{"compound": "NbVO5", "space_group": "Pmn21", "method": "PBE+U", "effective mass of electrons [m_0]": 1.52}
{"compound": "ordered TaAs0.5P0.5", "space_group": "#44", "system": "ε_biax = -3% in the (001) plane, all other strains zero", "method": "PBE", "electronic DOS in a window of about ±0.2 eV centered on the Fermi energy [states/eV per atom]": 0.131, "energy relative to the unstrained structure [meV atom⁻¹]": 48.78, "mean in-plane stress (negative in compression) [GPa]": -16.55}
{"compound": "L12 Ag3In", "method": "PBE", "electronic DOS in a window of about ±0.2 eV centered on the Fermi energy [states/eV per atom]": 0.289, "mean Fermi velocity ⟨vF⟩ [10⁵ m/s]": 12.50}
{"compound": "ScGaZnO4", "space_group": "#74", "method": "PBEsol", "direction-averaged hole mass mh (harmonic mean) [m_0]": 1.314}
{"compound": "Ag2CoGeO4", "space_group": "#164", "system": "(10-10)-plane biaxial strain: +2%", "method": "r²SCAN+rVV10", "calculated electronic band gap [eV]": 0.0}
{"compound": "ordered SnSe0.25S1.75", "system": "ultrathin sheet", "method": "r2SCAN", "remark": "doubtful", "VBM depth below vacuum [eV]": 6.8}
{"compound": "rhombohedral Bi", "space_group": "R-3m", "system": "-1.5% uniaxial strain along [1-100]", "method": "AM05", "energy relative to the unstrained structure [meV atom⁻¹]": 1.287, "uniaxial stress (tension positive) [GPa]": -0.772}
{"compound": "W2SSe3", "space_group": "P3m1", "method": "r2SCAN", "calculated direct gap Eg,dir [eV]": 1.420}
{"compound": "ordered MoS0.5Se1.5", "space_group": "#164", "system": "(0001)-plane biaxial strain: +1.5%", "method": "r²SCAN+D3(BJ)", "lattice constant a [angstrom]": 3.314, "unit-cell parameter c [angstrom]": 25.53, "density ρ [g/cm^3]": 6.302, "mean NN distance [angstrom]": 2.497, "shortest center-to-vertex distance in the Mo coordination polyhedron [angstrom]": 2.429, "maximum distance from Mo to its first-shell neighbors [angstrom]": 2.536}
{"compound": "ordered Zr0.25Ti0.75O2", "space_group": "#21", "system": "uniaxial strain ∥ [010]: +1.5%, transverse dimensions constant", "method": "rev-vdW-DF2", "remark": "doubtful", "direction-averaged hole mass mh (harmonic mean) [m_0]": 2.835}
{"compound": "Fe2CoNi", "space_group": "#123", "system": "(001)-plane biaxial strain: -0.75%", "method": "PBE", "electronic DOS in a window of about ±0.2 eV centered on the Fermi energy [states/eV per atom]": 1.240, "mean Fermi velocity ⟨vF⟩ [10⁵ m/s]": 2.383, "spin polarisation near the Fermi level [%]": -74.53, "maximum spin magnetic moment on a single atom [Bohr magnetons]": 2.757, "energy relative to the unstrained structure [meV atom⁻¹]": 0.197, "mean in-plane stress (negative in compression) [GPa]": -0.488}
{"compound": "NbMoCo6", "space_group": "#187", "system": "-2.4% axial strain in the [11-20] direction", "method": "PBE", "mean atomic volume [Å³/atom]": 12}
{"compound": "KCuZrS3", "space_group": "#63", "experiment": "band gap 1.4 eV (powder, diffuse reflectance)", "method": "RPBE", "calculated electronic band gap [eV]": 0.7}
{"compound": "BaSr2MgGe2O8", "space_group": "#164", "method": "PBE", "mean atomic volume [Å³/atom]": 14}
{"compound": "ScZnInO4", "space_group": "#160", "method": "PBEsol", "direction-averaged hole mass mh (harmonic mean) [m_0]": 1.886}
{"compound": "NaCrWS4", "space_group": "#10", "method": "PBE", "electronic DOS in a window of about ±0.2 eV centered on the Fermi energy [states/eV per atom]": 0.272, "spin polarisation near the Fermi level [%]": -46.94, "maximum spin magnetic moment on a single atom [Bohr magnetons]": 2.300}